Formula; Symmetry; Case; Method; Remark; Result; expt.
ZrGeO4; Cmmm; -; GGA-PBEsol; -; "lattice constant a 6.537 Å; lattice constant b 6.679 Å; lattice constant c 3.060 Å; density 5.664 g/cm³; mean distance to the nearest neighbour 1.942 Å"; -
TaW3Mo4Ru4Pt4; Immm; -3% biaxial strain in the (001) plane; r²SCAN; -; calculated band gap 0.00 eV; -
NbCo2Si; Fm-3m; -; vdW-DF2; -; calculated band gap 0.00 eV; -
CoPd5; R32; -3% biaxial strain in the (0001) plane; DFT-LDA; -; magnetic moment 0.60 μB/atom; -
Cd2ZnSe3; P3m1; -; HSE; -; calculated band gap 1.66 eV; Cd2ZnSe3 (alloy, P63mc): band gap 1.99 eV (295 K, photoluminescence)
In5AlN4P2; P3m1; -; SCAN; -; density of states within about 0.4 eV of the Fermi level 0.081 states/eV per atom; -
YFe2C2; I4/mmm; -; r²SCAN; -; formation energy -0.12 eV/atom; -
CsTaBr6; C2/m; -; r2SCAN+rVV10; doubtful: it includes the strain energy of another functional's geometry; formation energy -1.54 eV/atom; -
PtCo3Ni; R3m; +0.75% uniaxial strain along [010]; HSEsol; -; calculated band gap 0.00 eV; -
NbMo2CrN4; P3m1; P3m1 order with 9% unlike pairs; GGA-PBEsol; -; density of states within about 0.4 eV of the Fermi level 0.545 states/eV per atom; -
ZrPd8; I4/mmm; at 4 GPa; r²SCAN; -; change in volume -2.053 %; -
PdNi2Si4; R-3m; -; MACE-MPA-0 (machine-learned potential); -; "elastic constant C44 73.33 GPa; Poisson's ratio (Hill average) 0.339; longitudinal speed of sound in a polycrystal 6.379 km/s; transverse speed of sound in a polycrystal 3.151 km/s; elastic Debye temperature 438.3 K"; -
BaZrIrAl; F-43m; -; r²SCAN; -; volume 20.7 Å³/atom; -
Co4PtNi3; C2/m; -; PBEsol+DMFT; -; "largest lasting moment of a d shell in the paramagnet 1.037 μB; largest instantaneous moment of a d shell 1.696 μB; mass enhancement of the quasiparticles 2.362"; -
Au6CdBi; Pmm2; -; GGA-PBEsol; without LO-TO splitting; highest zone-center phonon 145 cm-1; -
La2N3; P-3m1; -; DFT-LDA; -; formation energy -0.60 eV/atom; -
Ir3AgCu4; Cm; +0.5% biaxial strain in the (001) plane; GGA-PBEsol; -; "density of states within about 0.2 eV of the Fermi level 1.053 states/eV per atom; energy relative to the unstrained cell 0.638 meV/atom; mean in-plane stress, positive in tension 1.476 GPa"; -
UCu2Si2; P4/nmm; +3% biaxial strain in the (100) plane, other dimensions held; GGA-PBEsol; -; magnetic moment 0.46 μB/atom; unstrained UCu2Si2 (I4/mmm): saturation moment per atom 0.35 μB (single crystal, 2 K, magnetisation)
Al5P2AsSb2; P1; -; GGA-PBEsol; doubtful: it relaxed to a cell whose proportions differ from the given one's by over 8%; "hole mass (harmonic mean over directions) 0.346 m_e; energy relative to the Imm2 order -9.258 meV/atom"; -
Ru5Ni2Si4; P3m1; -; PET-OMat-S (machine-learned potential); -; formation energy -0.31 eV/atom; -
AgGa2PSe2; I-4m2; -; r²SCAN; -; electron effective mass 0.10 m_e; -
HfMoO5; Amm2; at 2 GPa; MS1; -; calculated band gap 0.00 eV; -
VCo5Ga6; Immm; -; SOGGA; -; magnetic moment 0.26 μB/atom; -
AgCd2GaTe4; Pm; -; PET-MAD-S 1.6 (machine-learned potential); -; formation energy -0.41 eV/atom; -
HfTiCu; Cmmm; -; HSE; -; calculated band gap 0.00 eV; -
Mn2CoPb; F-43m; -; PBEsol+DMFT; -; "largest lasting moment of a d shell in the paramagnet 3.670 μB; largest instantaneous moment of a d shell 3.795 μB"; -
Mg2ZnCdO4; C2/m; -; SevenNet-0 (machine-learned potential); -; volume 10.8 Å³/atom; -
HfSb2; Pnma; -; r²SCAN; -; density of states within about 0.4 eV of the Fermi level 0.210 states/eV per atom; -
BaSiP2O8; C2/m; -; SevenNet-0 (machine-learned potential); -; volume 13.0 Å³/atom; -
MoWSe6; P4mm; -; PET-OMAD-S (machine-learned potential); without LO-TO splitting; highest zone-center phonon 356 cm-1; -
MnCo4Pt; P2/m; +1.5% uniaxial strain along [100]; GGA-PBEsol; -; volume 11.7 Å³/atom; -
ScPd2Cd; Fm-3m; -; r²SCAN; -; volume 17.3 Å³/atom; -